At the MS0 level, Mo3Sn2S3Se7 [P3m1] (remark: doubtful: it includes the strain energy of another functional's geometry) shows an enthalpy of formation of -0.3 eV atom⁻¹. According to MACE-MPA-0+D3(BJ) (machine-learned potential), monoclinic Sn<sub>2</sub>HfS<sub>6</sub> [C2/m, monoclinic] has an enthalpy of formation of -0.9 eV atom⁻¹. At the r2SCAN+rVV10 level, Ta4Pt5Pd [P4/mmm] (+1.5% uniaxial strain along [100]) (remark: doubtful) shows a strain-induced change in total energy of 3.540 meV/atom. According to MACE-MPA-0 (machine-learned potential), tetragonal Pd<sub>4</sub>Nb<sub>3</sub> [I4/mmm, tetragonal] (remark: without LO-TO splitting) has a maximum zone-center phonon frequency (no LO-TO splitting) of 182 1/cm. At the r2SCAN level, Zr8CuNiGa2 [P422] shows an average volume per atom of 20 Å3/atom. At the MGGAC level, 6H-ZnS [P63mc] (-3% uniaxial strain along [11-20]) (remark: doubtful: the result may owe much to the strain of another method's geometry) shows a calculated energy band gap of 3.1 eV. In the lab, unstrained ZnS (6H, P63mc) shows a band gap of 3.84 eV. At the PET-MAD-S 1.6 (machine-learned potential) level, rhombohedral Al<sub>3</sub>In<sub>4</sub>P<sub>2</sub>As<sub>5</sub> [R3m, rhombohedral] shows a bulk elastic modulus of 64 GPa. According to PET-MAD-S 1.6 (machine-learned potential), tetragonal Mo<sub>3</sub>W<sub>4</sub> [I4/mmm, tetragonal] has a bulk elastic modulus of 216 GPa. At the PBEsol level, wurtzite CdTe (+0.8% biaxial strain in the (10-10) plane) shows a calculated energy band gap of 0.6 eV. In the lab, CdTe (P63mc) shows a band gap of 1.47 eV (film, UV-Vis absorption). According to WC, cubic FeYSrBaO<sub>6</sub> [F-43m, cubic] has a maximum local spin moment of 2.273 μB. According to r2SCAN+D3(BJ), Ga4Al2P3As3 [Pm] (+2.4% uniaxial strain along [100]) has a m<sub>e</sub>* of 0.21 m₀. According to LDA, B1 InP has a N(E) within ~0.2 eV of E<sub>F</sub> of 0.541 states/eV per atom and an average Fermi velocity of 7.669 10⁵ m/s. At the r2SCAN level, Rb2LaLuTe4 [P2/m] shows an enthalpy of formation of -1.7 eV atom⁻¹. At the r2SCAN level, YSc₄BN₆ [P2/m] shows an enthalpy of formation of -1.4 eV atom⁻¹. According to SCAN, Ag2MgSiO4 [I-4] (at 8 GPa) has an average volume per atom of 12 Å3/atom. At the PET-OMAD-S+D3(BJ) (machine-learned potential) level, triclinic C<sub>6</sub>H<sub>11</sub>NO<sub>5</sub> [P1, triclinic] (+0.5% uniaxial strain along [010]) shows an average volume per atom of 8 Å3/atom. Measurements on unstrained C6H11NO5 (P1) find a volume of 8.15 Å³/atom (150 K, diffraction). According to LDA, tetragonal AgBaSi<sub>6</sub> [P4/mmm, tetragonal] has a N(E) within ~0.2 eV of E<sub>F</sub> of 0.335 states/eV per atom. According to HSE06, V3Ag2 [I4/mmm] has a bulk elastic modulus of 125 GPa. According to r2SCAN, Ti2Co3NiSi4 [C222] has a Debye temperature (elastic) of 575.2 K. According to PBEsol, Hf2Pb2C [R-3m] has a mass per unit volume of 12.65 g/cm^3, a mean NN distance of 2.639 Å, a length of lattice vector a of 3.313 Å, a c-axis lattice parameter of 32.43 Å and a mean distance between the lead site and the 10 closest atoms of 3.273 Å. According to r2SCAN, Hg4Se3Te [R3m] (-1% biaxial strain in the (0001) plane) has a length of lattice vector a of 4.405 Å, a c-axis lattice parameter of 43.97 Å, a mass per unit volume of 7.869 g/cm^3, a mean NN distance of 2.688 Å, a minimum first-shell coordination distance d<sub>min</sub> of Hg of 2.653 Å and a longest center-to-vertex distance in the Hg coordination polyhedron of 2.832 Å. At the GFN1-xTB (tight binding) level, rock-salt InN (-2.4% biaxial strain in the (001) plane) (remark: without LO-TO splitting) shows a maximum zone-center phonon frequency (no LO-TO splitting) of 302 1/cm. In experiments on InN (F-43m), the highest zone-centre phonon is 457 cm⁻¹ (film, Raman scattering). At the EAM (force field) level, tetragonal Pd<sub>2</sub>PtCo [I-4m2, tetragonal] shows an elastic stiffness c44 of 99.17 GPa, a ν<sub>H</sub> of 0.373, an aggregate compressional wave velocity V<sub>P</sub> of 4.938 km s⁻¹, a v<sub>t</sub> (polycrystal) of 2.223 km s⁻¹ and a Debye temperature (elastic) of 310.9 K. At the PBEsol level, cubic In<sub>3</sub>MnSr [Pm-3m, cubic] (+1% uniaxial strain along [001]) shows a calculated energy band gap of 0.0 eV.